C15 HfFe2 (Fd-3m): theory against experiment

Lattice constant a: experiment: 7.028 Å (C15, 298 K); 7.02 Å | calculated: PBE 6.991 Å; r2SCAN 7.029 Å
Net moment: experiment: 0.973 μB (saturation moment per atom, MgCu2 type); 1.12 μB/atom (at 4.2 K) | calculated: PBE 1.067 μB/atom; v2-sregTM 1.129 μB/atom; r2SCAN+rVV10 1.236 μB/atom; PBEsol 1.018 μB/atom; WC 1.076 μB/atom; LDA (VWN) 1.022 μB/atom; LDA 1.054 μB/atom; HSE06 1.331 μB/atom; r2SCAN 1.23 μB/atom